We ran MACE-MPA-0 (machine-learned potential) on WMoAgAl9 [P312] and found that its formation energy is -0.14 eV atom⁻¹.
We ran HSE06 on Rb₂ICl [Amm2] and found that its maximum zone-centre phonon frequency ω_max of the modelled cell is 108.3 cm⁻¹ and its RbI–RbCl mixing energy (P63/mmc endmembers as reference) is 22.72 meV per atom.
We ran PBEsol on intermetallic HfPd [Cmcm] and found that its formation energy is -0.68 eV atom⁻¹. In the lab, it shows a formation enthalpy of -134.8 kJ/mol (high-temperature mixing calorimetry at 1400 K).
When SiGe₄C [P3m1] is calculated with SCAN, the near-Fermi-level density of states (DOS, window half-width ≈ 0.2 eV) is 0.074 states/eV per atom.
When kesterite BeCu₂SnSe₄ is calculated with GW (G0W0 from r2SCAN), the calculated electronic band gap is 0.85 eV.
When MgTaCo2 [P4/mmm] is calculated with PET-OMat-S (machine-learned potential), the lowest optical phonon frequency at Γ (imaginary shown as negative) is 145.0 cm⁻¹.
When intermetallic BaCu₂Al [R-3m] (+2.25% uniaxial strain along [0001], other dimensions held) is calculated with r2SCAN, the near-Fermi-level density of states (DOS, window half-width ≈ 0.2 eV) is 0.471 states/eV per atom, the average electron speed at the Fermi level is 6.182 10⁵ m/s, the E_strain is 2.947 meV per atom and the uniaxial tensile stress (negative in compression) is 1.870 GPa.
We ran r2SCAN+rVV10 on intermetallic TiCo₂In [Fm-3m] (remark: doubtful) and found that its formation energy is -0.27 eV atom⁻¹.